DFT results

MS0 run on NbRhNi(100) slab (Amm2, No. 38), 5.8 Å film (remark: doubtful: it includes the strain energy of another functional's geometry) finished: surface energy per unit area = 2.56 J m⁻²
DFT (PBEsol) run on Ca4As7P (Cm, No. 8) finished: E_f = -0.76 eV per atom
HSE12s run on Sr3In2As4(010) slab (C2/m, No. 12), 8.7 Å film finished: ionization potential = 4.00 eV
hybrid DFT (HSE06) run on Pt3Cu, (110)-oriented film, about 10 Å thick ({100} on the underlying cubic axes) finished: density of states within about 0.2 eV of the Fermi energy = 0.751 states/eV per atom
PET-MAD-S 1.6 (machine-learned potential) run on Cu7Ge (Fm-3m), neutral Cu vacancy (next to 12 Cu), 32-atom cell, Ge-rich finished: defect formation energy = 0.95 eV
DFT (PBEsol) run on rock-salt SrO finished: a-axis lattice constant = 5.134 Å [measured: a = 5.14 Å]
r2SCAN+SOC run on Sc3PdGa2 (P4/mmm, No. 123) finished: E_f = -0.76 eV per atom
AM05 run on MgYAu2 (P63/mmc, No. 194) finished: density of states within about 0.4 eV of the Fermi energy = 0.539 states/eV per atom
DFT (r2SCAN) run on CrMn3S6 (R-3, No. 148), Pb-for-Mn substitution (site 2 of 2), 1 in 9 finished: a-axis lattice constant = 6.175 Å, lattice constant c = 16.71 Å, mean distance between the dopant and its 6 nearest neighbours = 2.769 Å, ΔV_atom/V_atom = 4.308 %
HSE12 run on AuAsTe(001) slab (C2/m, No. 12), 19.7 Å film finished: calculated bandgap = 0.00 eV
HSE12 run on WPd4Au (Pmmm), (110) surface, 9.1 Å film (remark: doubtful: it includes the strain energy of another functional's geometry) finished: surface energy per unit area = 1.44 J m⁻²
DFT (PBEsol) run on TaRu2 (Fd-3m, No. 227) finished: calculated density = 14.04 g/cc, mean nearest-neighbour distance = 2.666 Å, a-axis lattice constant = 7.129 Å, mean nearest-neighbour (NN) distance of ruthenium for a coordination number of 6 = 2.521 Å
DFT (PBEsol) run on TiCo2NiSi2(010) slab (P21/m, No. 11), 3.6 Å film finished: density of states within about 0.2 eV of the Fermi energy = 0.943 states/eV per atom
DFT (LDA) run on Y2Pd2Cu3(001) slab (C2/m, No. 12), 11.8 Å film finished: WF = 4.00 eV
hybrid DFT (HSE06) run on Ti2NiAl3, (10-10)-oriented film, about 9 Å thick (on the ordered crystal's own axes), with Cu for the outermost Al (remark: doubtful) finished: WF = 3.89 eV
PET-OMat-S+D3(BJ) (machine-learned potential) run on Hf4Ir3RhAs4 (P-43m, No. 215) finished: bulk elastic modulus = 156 GPa
DFT (r2SCAN) run on K2FeRuO6 (R-3m, No. 166) finished: a-axis lattice constant = 5.461 Å, lattice constant c = 26.99 Å, calculated density = 4.731 g/cc, mean nearest-neighbour distance = 2.049 Å, mean nearest-neighbour (NN) distance of iron for a coordination number of 6 = 1.970 Å
DFT (r2SCAN) run on TiCo2Ge (Fm-3m) finished: net magnetization = 0.50 Bohr magnetons per atom [measured: net moment 0.497 μB/atom (roughly, at 2 K, by SQUID magnetometry, on a polycrystal)]
PET-OMat-S (machine-learned potential) run on TiNb2Mo3 (P4/mmm) finished: bulk elastic modulus = 190 GPa
HISS run on Ba2Ga4PSe7 (C222), close pair (remark: doubtful) finished: calculated widest band gap in the vicinity of the Fermi level = 1.120 eV
hybrid DFT (HSE06) run on Ca2Ni3CuGa4 (P-4m2, No. 115), neutral Ni on the Ga site (site 3 of 3), 30-atom cell finished: density of states within about 0.4 eV of the Fermi energy = 0.383 states/eV per atom
DFT (r2SCAN) run on Mn2Fe3Pt2Ni3(110) slab (P4mm, No. 99), 3.7 Å film (remark: not the ground state) finished: density of states within about 0.2 eV of the Fermi energy = 0.586 states/eV per atom, max. atomic spin moment m_s = 4.397 μB
optB88-vdW run on MgTeMoO6 (P21212, No. 18) (remark: doubtful) finished: harmonic average of the effective mass of holes over crystal directions = 4.147 m_0
hybrid DFT (HSE06) run on Y5Ge3C (P63/mcm, No. 193) finished: density of states within about 0.4 eV of the Fermi energy = 0.411 states/eV per atom